First-principles data

BaMg2Co (space group Cmcm) by HSE → total magnetic moment per atom 0.4 μB/atom
Co<sub>2</sub>InS<sub>2</sub> (space group I4/mmm) by GGA-PBEsol → total magnetic moment per atom 0.3 μB/atom
Ti<sub>2</sub>FeIr (space group Fm-3m) by DFT-LDA → total magnetic moment per atom 0.2 μB/atom
VPt2Ga (space group P63/mmc) by GGA-PBEsol → total magnetic moment per atom 0.1 μB/atom
WPtRhCo (space group Ama2), 1 + 1 superlattice by optPBE-vdW → total magnetic moment per atom 0.2 μB/atom
GdErB<sub>3</sub>C<sub>2</sub> (space group Pmmm), 2 + 2 superlattice by r²SCAN → total magnetic moment per atom 1.5 μB/atom
ZnCoPd<sub>6</sub> (space group P-6m2), 1 + 1 superlattice by r²SCAN → total magnetic moment per atom 0.4 μB/atom
wolframite-type manganese(II) molybdate by r²SCAN → total magnetic moment per atom 0.8 μB/atom
CrHfC2 (space group I41/amd) by HSE → total magnetic moment per atom 0.5 μB/atom
Fe3Co (space group Pmmn) by r²SCAN (remark: doubtful: it relaxed to a cell whose proportions differ from the given one's by over 8%) → total magnetic moment per atom 2.5 μB/atom; vs lab value: Fe0.75Co0.25 (alloy, Im-3m): saturation moment per atom 2.45 μB (magnetization)
MnNbCo<sub>4</sub> (space group Pmma), 2 + 2 superlattice by r²SCAN → total magnetic moment per atom 1.7 μB/atom
TiWSi<sub>2</sub>O<sub>8</sub> (space group Imm2), 1 + 1 superlattice by MS1 → total magnetic moment per atom 0.0 μB/atom
FeNiZn4Cd2 (space group P4/mmm) by r²SCAN → total magnetic moment per atom 0.3 μB/atom
LiSmTe<sub>2</sub> (space group R-3m) by r²SCAN → total magnetic moment per atom 1.3 μB/atom
WRh<sub>2</sub>Co (space group Ama2) by r2SCAN+rVV10 → total magnetic moment per atom 0.3 μB/atom
XA-type Fe<sub>2</sub>CoSi by OFR2 → total magnetic moment per atom 1.3 μB/atom; vs lab value: saturation moment per atom 1.3 μB (polycrystal, 1.8 K, SQUID magnetometry)